When an isolated sheet of YBr₃ [C2/m] (2-layer-thick film) is calculated with HSE06@PBE, the E_vac − E_CBM is 3.0 eV.

As measured, the (100) surface of Ga2O3 (C2/m) has an electron affinity of 4 eV (single crystal, (100) face, photoemission spectroscopy). We ran DFT-PBEsol on a beta-Ga₂O₃(100) slab (6.0 Å thick layer) and found that its E_vac − E_CBM is 4.9 eV.